At the r²SCAN level, antifluorite lithium telluride (under an applied pressure of 0.5 GPa) shows an atomic volume of 23 Å^3/atom. When Li2Te (Fm-3m) at ambient pressure is measured, the volume is 22.93 Å³/atom (diffraction).
According to PBE+U, monoclinic double perovskite La2MnFeO6 has an atomic volume of 13 Å^3/atom.
According to PET-OMat-S (machine-learned potential), CrB-type calcium monosilicide has an atomic volume of 24 Å^3/atom. In experiments on it, the volume is 24.22 Å³/atom (diffraction).
At the PBE level, zinc-blende AlAs (F-43m) shows an atomic volume of 24 Å^3/atom. As measured, it has a volume of 22.67 Å³/atom (diffraction).
According to PET-OMAD-S (machine-learned potential), BiNbTe4 (#74) (+1% (010) biaxial strain) has an atomic volume of 33 Å^3/atom.
According to PBE, Zn4SSe3 (#8) has an atomic volume of 23 Å^3/atom.
At the PET-OMat-S (machine-learned potential) level, SrPbP (P-6m2) shows an atomic volume of 30 Å^3/atom.
According to LDA, AuCuSn2 (#58) (+1% uniaxial strain parallel to [001]) has an atomic volume of 20 Å^3/atom.
At the PBEsol level, Au3Cu3Sn2 (#38) shows an atomic volume of 17 Å^3/atom.
According to SevenNet-0 (machine-learned potential), Si3CGe2 (#156) (under an applied pressure of 2 GPa) has an atomic volume of 17 Å^3/atom.
According to PBE+D3(BJ), GeSi3O8 (#65) has an atomic volume of 8 Å^3/atom.
According to r²SCAN, YAl2Si2 (P-3m1) (+2.4% uniaxial strain along [1-100]) has an atomic volume of 20 Å^3/atom. In experiments on unstrained YAl2Si2 (P-3m1), the volume is 20.06 Å³/atom (diffraction).